| Crystal | Space group | Case | experiment | Method | Remark | Result |
|---|---|---|---|---|---|---|
| Mg₂HgBeS₄ | No. 160 | - | - | r2SCAN | - | static dielectric constant ε0 10.0 |
| PtPd₂Nb | No. 123 | - | - | PBEsol | - | heat of formation -0.42 eV per atom |
| ordered Ga₀.₅Al₀.₅O | No. 166 | +2.4% uniaxial strain along [1-100] | - | PBEsol | - | lowest Γ-point phonon frequency excluding acoustic modes (imaginary reported as negative) 103.4 1/cm |
| HfRhCuZn | I-4m2 | - | - | PBEsol | - | lowest Γ-point phonon frequency excluding acoustic modes (imaginary reported as negative) 113.6 1/cm; phonon-induced electrical resistivity parallel to the basal plane at room temperature 43.29 uOhm cm; phonon resistivity ρph parallel to c at room temperature 143.0 uOhm cm; electron-phonon coupling parameter 0.241; mean free path of electrons at room temperature 7.292 nm |
| WNb₅ | No. 12 | - | - | PBEsol | without LO-TO splitting | highest Γ-point phonon frequency 220 1/cm |
| Sn₂Pb₃S₂Se₃ | No. 160 | - | - | r²SCAN+rVV10 | - | volume per atom 27.0 Å³/atom |
| La3AuS6 | P-1 | -2.4% biaxial strain in the (001) plane | - | PET-OMat-S (machine-learned potential) | - | E(ε) − E(0) 8.988 meV per atom; half-trace of the in-plane stress tensor (compression negative) -2.291 GPa |
| ordered GaP₀.₅As₀.₅ | No. 156 | - | - | PBEsol | without LO-TO splitting | highest Γ-point phonon frequency 372 1/cm |
| Cd₂SrRb₂O₄ | No. 12 | - | - | HSE06 | doubtful | hole conductivity effective mass (directional harmonic mean) 2.300 m_e |
| IrNiCu4 | P4/mmm | - | - | PBEsol | - | volume per atom 11.7 Å³/atom |
| ScYO₂ | No. 166 | - | - | r2SCAN | - | a-axis length 3.559 Å; length of lattice vector c 18.28 Å; crystal density 4.121 g/cm^3; mean nearest-neighbor separation 2.085 Å; average distance d_avg from Y to the 6 nearest atoms 2.300 Å |
| Ba₂CN₂Br₂ | No. 12 | -1.5% biaxial strain in the (001) plane | - | r2SCAN | - | static dielectric constant ε0 7.6 |
| In4PAsSb2 | Pmm2 | +0.5% biaxial strain in the (001) plane | - | PBEsol | - | lowest Γ-point phonon frequency excluding acoustic modes (imaginary reported as negative) 33.72 1/cm |
| Ge₂Bi₂S₅ | No. 164 | - | - | rVV10 | - | volume per atom 24.3 Å³/atom |
| alpha-lithium oxide | - | +1.6% biaxial strain in the (110) plane | unstrained Li2O (Fm-3m): electronic permittivity 2.68 (infrared reflectivity); unstrained Li2O (cubic, Fm-3m): refractive index 1.644 (at 589 nm, 298 K) | PBEsol | - | lowest Γ-point phonon frequency excluding acoustic modes (imaginary reported as negative) 402.6 1/cm; ε∞ (isotropic average) 2.953; orientationally averaged refractive index in the long-wavelength limit 1.718 |
| Rb₂P₅N | No. 69 | - | - | r2SCAN | - | crystal density 2.195 g/cm^3; mean nearest-neighbor separation 2.215 Å; a-axis length 9.079 Å; lattice parameter b 10.60 Å; length of lattice vector c 10.69 Å; ⟨dNN⟩ for N 1.570 Å |
| ringwoodite (magnesium orthosilicate) | - | +3% uniaxial strain along [111], other dimensions held | - | LDA | - | E(ε) − E(0) 8.731 meV per atom; tension-positive uniaxial stress 10.72 GPa |
| ordered AgBr₀.₂I₀.₈ | No. 139 | +2% biaxial strain in the (110) plane | - | PBEsol | without LO-TO splitting | highest Γ-point phonon frequency 111 1/cm |
| Ta₅Sc | No. 65 | - | - | r2SCAN | - | crystal density 14.04 g/cm^3; mean nearest-neighbor separation 2.847 Å; a-axis length 4.756 Å; lattice parameter b 9.867 Å; length of lattice vector c 4.786 Å; average first-shell bond length around the Ta site 3.031 Å |
| Cu2CdGeSe3Te | Cm | +0.5% uniaxial strain along [010] | - | HSE06 | - | theoretical E_gap 0.81 eV |
| Ba2ZnNAs | P21/m | - | - | PBEsol | - | lowest Γ-point phonon frequency excluding acoustic modes (imaginary reported as negative) 53.22 1/cm |
| Mg₂Ca₂Sr₂AsP₃ | No. 8 | - | - | r2SCAN | - | static dielectric constant ε0 15.1 |
| Cu3Au-type InPt₃ | - | +1.2% uniaxial strain along [001] | unstrained InPt3 (yixunite, Pm-3m): density 18.33 g/cm³ | r2SCAN | - | crystal density 17.92 g/cm^3; mean nearest-neighbor separation 2.826 Å; shortest In–neighbor distance in the first coordination shell 2.826 Å; first-shell In bond distance (max.) 2.849 Å; mean lateral strain ε_lat -0.440 % |
| Fe2CoPd2Ni | P4mm | - | - | MACE-MPA-0 (machine-learned potential) | - | volume per atom 13.1 Å³/atom |
| Al₂GaInN₄ | No. 160 | - | - | MS2 | - | theoretical lowest direct band-gap energy E_dir 1.123 eV |
| Y₄SbP₂Se | No. 10 | on the lattice of Y4AsP2Se | - | AM05 | - | density of states within about 0.2 eV of the Fermi energy 0.240 states/eV per atom |
| Nb2Al3 | P4/m | - | - | r²SCAN-L | - | heat of formation -0.37 eV per atom |
| Pb3CdTe4 | Pmmm | -2% biaxial strain in the (001) plane | - | HSE06 | - | half-trace of the in-plane stress tensor (compression negative) -1.843 GPa |
| RbICl₂ (rubidium dichloroiodide) | No. 166 | - | - | r2SCAN | - | lowest Γ-point phonon frequency excluding acoustic modes (imaginary reported as negative) 35.96 1/cm |
| BiPb₂Sr | No. 123 | +1.6% biaxial strain in the (110) plane, other dimensions held | - | sX-LDA | - | theoretical E_gap 0.00 eV |
| Zn₂Be₂TeSe₃ | No. 6 | - | - | r2SCAN | - | hole conductivity effective mass (directional harmonic mean) 0.357 m_e; highest Γ-point phonon frequency of the simulation cell 494.2 1/cm; mixing enthalpy with respect to Pmc21 BeZnTe₂ and Pmc21 BeZnSe₂ 34.87 meV per atom |
| Ag₃Ni₂Ti₃ | No. 189 | - | - | r²SCAN+rVV10 | - | density of states within about 0.2 eV of the Fermi energy 0.748 states/eV per atom |